DFT results

PET-OMat-S (machine-learned potential) gives HfThCl8 [I-4m2] a Θ_D (elastic) of 220.2 K. vdW-DF-C09 gives HfRh₂Ga [#139] a density of states within about 0.2 eV of the Fermi energy of 0.264 states/eV per atom and an avg. Fermi velocity v_F of 7.116 10⁵ m/s. r²SCAN gives Cd₂SnSiAs₄ [#121] (uniaxially strained by +2.4% along [100]) a V/N of 26.3 Å³/atom. GGA-PBEsol gives In3RhGa2 [Immm] a bulk modulus B_0 of 72 GPa. r2SCAN+SOC predicts that Ga₂B₂AsP₃ [#6] has an effective mass of electrons of 0.46 m_e. r²SCAN predicts that MgHg₂BeTe₄ [#115] has a lowest Γ-point phonon frequency excluding acoustic modes (imaginary reported as negative) of 23.21 cm-1. GGA-PBEsol predicts that BiInO₃ [#8] has a V/N of 16.0 Å³/atom. In the lab, BiInO3 (Pna21) shows a volume of 13.99 Å³/atom (diffraction). GGA-PBEsol gives Nb3Mo [Cmcm] a room-temperature resistivity of 12.9 micro-ohm cm. r²SCAN gives scheelite-type YVO₄ (-3% (100) biaxial strain) a V/N of 11.4 Å³/atom. Measurements on unstrained YVO4 (I41/amd) find a volume of 13.28 Å³/atom (diffraction). r²SCAN gives ScAuGe [F-43m] a heat of formation of -0.79 eV/atom. LDA gives SrRhCoAs₂ [#119] a V/N of 18.1 Å³/atom. GGA-PBEsol predicts that CaCdSe₂ [#123] (in the CaMgSe₂ lattice) has a density of states within about 0.2 eV of the Fermi energy of 0.144 states/eV per atom and an avg. Fermi velocity v_F of 3.493 10⁵ m/s. SevenNet-l3i5 (machine-learned potential) gives Ca₄Al₃GaO₁₀ [#12] a heat of formation of -2.84 eV/atom. B1WC predicts that In3Ga5Se5S3 [P3m1] (+1.5% biaxial strain in the (0001) plane, other dimensions held) has a calculated smallest valence-to-conduction band gap at the same k-point of 1.332 eV. HSE gives γ''-NbNi3 [I4/mmm] a calculated VBM–CBM gap of 0.00 eV. r²SCAN predicts that CsIn₃Br₄ [#65] (remark: doubtful) has an effective mass of electrons of 0.39 m_e. r2SCAN+D3(BJ)-ATM predicts that Hf₄GeSi [#97] has a density of states within about 0.4 eV of the Fermi energy of 0.408 states/eV per atom. r²SCAN gives Sn [P21/m] a V/N of 36.5 Å³/atom. Measurements on Sn (I41/amd) find a volume of 27.06 Å³/atom (298 K, diffraction). r²SCAN gives ScZnAlO₄ [#160] (uniaxially strained by +1.2% along [0001]) a ⟨ε_⊥⟩ of -0.357 %. r²SCAN gives Ba₃Hf₂PbO₉ [#164] a V/N of 14.9 Å³/atom. GGA-PBEsol predicts that MgCd₂HgSe₄ [#121] has a m_h* (harmonic average over directions) of 0.181 m_e, a G_Hill of 14.91 GPa, a VRH Young's modulus of 40.72 GPa, a C11 of 61.21 GPa and a C12 of 44.50 GPa. HISS predicts that YSbO₄ [#88] (remark: doubtful: the cell is unstable against strain in DFT) has a C44 of 45.73 GPa, a ν_H of 0.340, an aggregate compressional wave velocity V_P of 6.050 km/s, a shear sound speed (polycrystalline) of 2.982 km/s and a Θ_D (elastic) of 431.2 K. HSE predicts that SrZnCuGe₂ [#119] has a C33 of 131.5 GPa, a C44 of 56.66 GPa, a ν_H of 0.206, an aggregate compressional wave velocity V_P of 4.668 km/s, a shear sound speed (polycrystalline) of 2.840 km/s and a Θ_D (elastic) of 346.9 K. GGA-PBEsol predicts that ZnInAl [#129] (remark: without LO-TO splitting) has a top zone-centre optical mode of 269 cm-1.